DFT results

According to hybrid DFT (HSE06), monoclinic Li2RuO3 (C2/m, monoclinic) has a computed smallest valence-to-conduction band separation at the same k-point of 1.48 eV, a ρ of 5.03 g/cc and a formation energy with respect to competing phases of -29 meV atom⁻¹. When Li2RuO3 (monoclinic dimerized honeycomb (valence bond crystal), P21/m) is measured, the band gap is 0.11 eV (single crystal, 300 K, infrared reflectance with Tauc-Lorentz fit).

At the DFT (r2SCAN) level, hexagonal YGaO3 (P63cm, hexagonal) shows a ρ of 5.58 g/cc, a formation energy with respect to competing phases of 38 meV atom⁻¹ and an energy of cohesion of 6.09 eV/atom.

At the DFT (r2SCAN) level, tetragonal Li2GeVO5 (P4/nmm, tetragonal) shows a formation enthalpy of -2.31 eV/atom.

At the r²SCAN+rVV10 level, the (10-16) surface of W3MoS8 (P-6m2) (remark: may be polar) shows a specific surface energy of 1.41 J m-2.

According to DFT (r2SCAN), the (221) surface of Y3AlO6 (Cmc21) (remark: may be polar) has a specific surface energy of 1.33 J m-2.

At the DFT (r2SCAN) level, triclinic InV2O6 (P-1, triclinic) (remark: the magnetic order is undecided) shows a maximum local moment m_max of 0.65 Bohr magnetons, a μ_0M_s of 0.113 T and an energy by which FM order is favored over the best competing order of 0.0 meV per magnetic atom.

At the DFT (r2SCAN) level, orthorhombic Sm2MgRh2 (Immm, orthorhombic) shows a mean atomic volume of 21.6 Å^3/atom.

At the r²SCAN+rVV10 level, monoclinic Cd2Sn2As3P (C2, monoclinic) shows a shear elastic modulus of 27 GPa and an elastic modulus (E) of 70 GPa.

According to DFT (r2SCAN), cubic La2O3 (Ia-3) has a mean atomic volume of 18.4 Å^3/atom. Experimentally, it has a volume of 18.62 Å³/atom (diffraction).

According to r²SCAN+rVV10, monoclinic BaSn3S4 (Pm, monoclinic) has a formation enthalpy of -0.99 eV/atom.

According to hybrid DFT (HSE06), rhombohedral Na2SiTeO6 (R3, rhombohedral) has a computed smallest valence-to-conduction band separation at the same k-point of 5.40 eV.

According to r²SCAN+U, inverse spinel NiFe2O4 (Imma) has a formation enthalpy of -1.60 eV/atom. As measured, NiFe2O4 (Fd-3m) has a formation enthalpy of -1081.1 kJ/mol.

At the hybrid DFT (HSE06) level, orthorhombic KNa2BO3 (Pmmn, orthorhombic) shows a computed smallest valence-to-conduction band separation at the same k-point of 4.99 eV.

At the DFT (r2SCAN) level, monoclinic Cu2HgSiTeS3 (Cm, monoclinic) shows a formation enthalpy of -0.38 eV/atom.

At the r²SCAN+rVV10 level, the (101) surface plane of tetragonal AgFe2GaTe4 (I-42m, tetragonal) shows a specific surface energy of 0.53 J m-2.

At the DFT (r2SCAN) level, Pb2TeO5 (C2/c) shows an electronic dielectric permittivity εel (r2SCAN meta-GGA) of 5.37.

At the r²SCAN+U+rVV10 level, tetragonal SrCeV2O8 (I-4m2, tetragonal) shows a formation enthalpy of -2.98 eV/atom.

According to the RPA on formation and cohesion (on r²SCAN's orbitals), YScO3 (Pnma) has a RPA cohesive energy of 7.00 eV/atom and an energy of formation from the elements within the RPA of -3.89 eV/atom.

At the DFT (r2SCAN) level, tetragonal K2HgSnS4 (I-42m, tetragonal) shows a magnetic moment of 0.00 μ_B/atom.

At the diffusion Monte Carlo on cohesion (with LDA's fixed nodes, against r²SCAN+rVV10) level, monoclinic Ba4Si3Br2 (P21/c, monoclinic) shows a diffusion Monte Carlo correction to the cohesive energy of -0.26 eV/atom.

At the G0W0 with spin-orbit coupling level, monoclinic ScGaO3 (C2/m, monoclinic) shows a computed bandgap of 6.05 eV.

At the DFT (r2SCAN) level, the (102) surface plane of stannite-type Cu2ZnSiTe4 shows a specific surface energy of 0.40 J m-2.

According to DFT (r2SCAN), NbFeSb half-Heusler has a formation enthalpy of -0.26 eV/atom.

At the DFT (r2SCAN) level, CaYRh4 (F-43m) shows a mean atomic volume of 17.6 Å^3/atom.

According to DFT (r2SCAN), monoclinic LaNb7O12 (P21/c, monoclinic) has a formation enthalpy of -2.80 eV/atom.

At the DFT (r2SCAN) level, MoRu2 (C2/m) shows a shear elastic modulus of 147 GPa and an elastic modulus (E) of 380 GPa.

According to PBEsol+DMFT at 600 K with a fixed double counting, tetragonal MnNi6Zn (P4/mmm, tetragonal) has a magnetic-ion contribution to the states at the poorer edge of the DMFT gap (0 if there is no gap or a wide band sets it) of 0.00 %.

At the DFT (r2SCAN) level, the (210) surface plane of tetragonal V8N (P42/mnm, tetragonal) shows a specific surface energy of 2.89 J m-2.

According to r²SCAN+U, CuMn2O5 (C2/c) has a mean atomic volume of 9.7 Å^3/atom.

According to DFT (r2SCAN), hexagonal SiSb (P-6m2, hexagonal) has a ρ of 3.78 g/cc, a formation energy with respect to competing phases of 122 meV atom⁻¹ and an energy of cohesion of 3.48 eV/atom.

According to DFT (r2SCAN), Ni4Rh (I4/mmm) has a formation enthalpy of 0.03 eV/atom.

At the r²SCAN+DMFT on the frontier bands at 600 K, paramagnetic level, monoclinic Ca2ScRuO6 (P21/c, monoclinic) (bands: r2scan, kelvin: 600) shows an Eg from paramagnetic frontier-band DMFT of 2.6 eV and a long-time local moment mz (frontier-band DMFT, PM phase) of 3 Bohr magnetons.